Calculated properties

Formula	Symmetry	System	Method	Result	experiment
tetragonal BAl2P2As	I-4m2	-	DFT (LDA)	stiffness matrix element C13 70.36 GPa; stiffness matrix element C33 190.8 GPa; stiffness matrix element C44 63.96 GPa; ν (Hill average) 0.265; empirical-model Hv 8.492 GPa; polycrystalline longitudinal elastic wave velocity vl 7.433 km s⁻¹	-
fluorite-type PtGa2	Fm-3m	+2.25% shear strain between [110] and [001]	DFT-PBE	lowest ω_opt(Γ) (< 0 if imaginary) 153.1 cm⁻¹	-
InN	-	6 GPa	DFT-HSE06	computed lowest direct band-gap energy E_dir 0.891 eV	InN (wurtzite, P63mc) at ambient pressure: band gap = 0.7 eV (298 K, approximate)
trigonal CaZn2Sb2	P-3m1	3 GPa	DFT-PBEsol	computed VBM–CBM gap 0.00 eV	CaZn2Sb2 (P-3m1) at ambient pressure: band gap = 0.26 eV (polycrystal, thermal gap from the Seebeck maximum)
rock-salt BaSe	-	2 GPa	GW (G₀W₀@PBEsol)	computed lowest direct band-gap energy E_dir 3.154 eV	BaSe (NaCl type, Fm-3m) at ambient pressure: smallest direct gap = 3.66 eV (single crystal, 2 K, direct gap at X point)
rock-salt CsCl	Fm-3m	-	DFT-PBE	cell volume per atom 44.1 A^3/atom	volume = 43.24 Å³/atom (diffraction)
cubic Ru3Al	Fm-3m	-	DFT-r2SCAN	DOS within ~0.2 eV of EF 0.848 states/eV per atom; mean magnitude of the group velocity on the Fermi surface 2.613 10⁵ m/s; spin polarisation near the Fermi level 50.68 %; largest atomic spin magnetic moment 1.617 μB	-
Ta3AlC	Pm-3m	-	DFT-PBEsol	K0 221 GPa	-